{"formula": "cobalt gold oxide CoAuO2", "sg": "Pna2_1", "xc": "r²SCAN+U", "compression modulus [GPa]": 89}
{"formula": "zeta-vanadium pentoxide", "measured": "V2O5 (Pmmn): bulk modulus = 50 GPa", "xc": "r²SCAN+U", "compression modulus [GPa]": 64}
{"formula": "praseodymium magnesium nickel oxide Pr2MgNiO6", "sg": "P31c", "xc": "r²SCAN", "compression modulus [GPa]": 105}
{"formula": "zinc bismuth antimonide ZnBiSb", "sg": "P4_12_12", "xc": "r²SCAN+rVV10", "compression modulus [GPa]": 41}
{"formula": "Zr2Nb3In", "sg": "P4/mmm", "xc": "r²SCAN", "compression modulus [GPa]": 127}
{"formula": "titanium beryllium carbide Ti3BeC3", "sg": "P6_3/mmc", "xc": "GGA-PBEsol", "compression modulus [GPa]": 218}
{"formula": "copper oxyselenite", "sg": "P2_1/c", "measured": "Cu2O(SeO3) (cubic, P213): bulk modulus = 74.8 GPa (quoted from earlier high-pressure experiment)", "xc": "r²SCAN+U", "compression modulus [GPa]": 62}
{"formula": "Li2GeSe3", "sg": "Cmc21", "xc": "r²SCAN+rVV10", "compression modulus [GPa]": 33}